Within SCAN+rVV10, AlNSiZr (space group P6₃mc) is found to have a volume per atom of 13.4 Å3/atom.
ordered Mg₀.₇₅Zn₀.₂₅Te (space group Cm) was studied in MACE-MPA-0+D3(BJ) (machine-learned potential), where its formation enthalpy equals -0.69 eV atom⁻¹.
Within GGA-PBEsol, AgAlS₂ (space group R-3m) is found to have a frequency of the lowest Γ-point optical mode (negative values denote imaginary frequencies) of 67.38 cm⁻¹.
GaGe₂O₇Sc (space group C2) was studied in LDA, where its electron band mass equals 0.37 m_e.
AuGe₄Ni₄PdRh₂ (space group I4mm) was studied in GGA-PBEsol (remark: without LO-TO splitting), where its highest phonon wavenumber at q = 0 (without LO–TO splitting) equals 317 cm⁻¹.
Within PET-OMat-S (machine-learned potential), Al₄Ba₂Ga₃InSr₂ (space group I4mm) is found to have a formation enthalpy of -0.37 eV atom⁻¹.
Within HSE, CsHg₂Li₂RbS₄ (space group Cmm2) (remark: doubtful) is found to have a hole conductivity effective mass (directional harmonic mean) of 1.132 m_e.
ordered Sr₀.₇₅Ba₀.₂₅S (space group P4/mmm) was studied in MVS, where its computed bandgap energy equals 2.96 eV.
Within LDA, InO₄ScZn (space group Imma) (remark: doubtful: it includes the strain energy of another functional's geometry) is found to have a formation enthalpy of -2.54 eV atom⁻¹.
β-O₃Te (under biaxial strain of -1.2% in the (0001) plane) was studied in LDA, where its computed bandgap energy equals 1.24 eV. In the lab, unstrained O3Te (VF3-type rhombohedral (phase I, beta-O3Te), R-3c) shows a band gap of 3.25 eV (powder).
CdHg₂Te₄Zn (space group R3m) was studied in HSE, where its computed bandgap energy equals 0.58 eV.
LaNbO₄ (space group I4₁/a) was studied in MACE-MPA-0 (machine-learned potential), where its formation enthalpy equals -3.28 eV atom⁻¹.
Hf₃Pd₂Zn (space group P4mm) was studied in LDA, where its DOS within ~0.2 eV of EF equals 0.811 states/eV per atom.
Within GGA-PBEsol, MgLaAg2Ga2 (space group P-3m1) is found to have a frequency of the lowest Γ-point optical mode (negative values denote imaginary frequencies) of 65.14 cm⁻¹.
Co₂Cu₂NiPt (space group P4/mmm) was studied in HSE, where its computed bandgap energy equals 0.00 eV.
AuPtZr₄ (space group P4/mmm) was studied in GGA-PBEsol, where its volume per atom equals 20.0 Å3/atom.
Within GGA-PBEsol, AcClS (space group F-43m) (under biaxial strain of -1% in the (111) plane) is found to have a static dielectric constant κ of 12.0.
Within MVS, In2BN2P (space group Imm2) is found to have a computed lowest direct band-gap energy E_dir of 0.610 eV.
Bi₂Ge₂Se₅Te (space group Cm) was studied in evGW0@r2SCAN, where its computed bandgap energy equals 1.04 eV.
BiBr₆KNa₂ (space group R3) was studied in HSE06+BSE, where its exciton binding energy (lowest direct state) equals 1.375 eV, its photon energy of the first optically allowed exciton resonance equals 3.217 eV and its refractive index at λ = 589 nm from the Bethe–Salpeter equation equals 2.114.
Within HISS+SOC, GaK₂O₄Y (space group P2/m) (remark: doubtful) is found to have a hole conductivity effective mass (directional harmonic mean) of 1.126 m_e.
Within r²SCAN, O₆SrV₂ (space group C2/m) (under biaxial strain of +1.6% in the (010) plane) is found to have an E(ε) − E(0) of 1.633 meV per atom and an avg. in-plane stress (+ = tension) of 1.166 GPa.
ordered AlP₀.₅Sb₀.₅ (space group P-4m2) (under biaxial strain of +2% in the (110) plane) was studied in HSE, where its computed bandgap energy equals 1.13 eV.
Within GGA-PBEsol, AlAsGa₃P₂Sb (space group Pmm2) is found to have a volume per atom of 22.7 Å3/atom.
Within GGA-PBEsol, Al₃Rh (space group P6₃/mmc) is found to have a DOS within ~0.2 eV of EF of 0.210 states/eV per atom, a Hill-averaged shear modulus GH of 56.47 GPa, a VRH Young's modulus of 149.9 GPa, an elastic stiffness c11 of 234.6 GPa, an elastic stiffness c12 of 162.9 GPa and an elastic stiffness c13 of 48.12 GPa.
Within GGA-PBEsol, Zn2STe (space group P3m1) (+3% uniaxial strain along [0001]) is found to have an E(ε) − E(0) of 6.082 meV per atom and a σ_uniaxial (tensile > 0) of 3.058 GPa.
Mg₆O₈Sn (space group Fm-3m) was studied in GGA-PBEsol, where its volume per atom equals 10.4 Å3/atom.
In₂Ni₃Te₂ (space group R-3m) was studied in SevenNet-0 (machine-learned potential), where its elastic stiffness c44 equals 26.57 GPa, its Voigt-Reuss-Hill Poisson ratio ν_VRH equals 0.359, its speed of sound (longitudinal, polycrystalline) equals 3.071 km/s, its polycrystalline shear wave velocity equals 1.440 km/s and its Debye temperature derived from elastic moduli equals 179.2 K.
BaPtSiZn₂ (space group I4mm) was studied in GGA-PBEsol (remark: without LO-TO splitting), where its highest phonon wavenumber at q = 0 (without LO–TO splitting) equals 312 cm⁻¹.
AgInSnTe₄ (space group I-4) was studied in PET-OMat-S (machine-learned potential), where its elastic stiffness c44 equals 14.89 GPa, its Voigt-Reuss-Hill Poisson ratio ν_VRH equals 0.255, its speed of sound (longitudinal, polycrystalline) equals 2.568 km/s, its polycrystalline shear wave velocity equals 1.473 km/s and its Debye temperature derived from elastic moduli equals 147.4 K.
Ge₂HfO₇Sn (space group C2) was studied in r²SCAN, where its formation enthalpy equals -2.21 eV atom⁻¹.
Within r²SCAN, Ga₂GeRh₂ (space group P-3m1) is found to have a c-axis resistivity–mean free path product of 13.89 10⁻¹⁶ Ω m².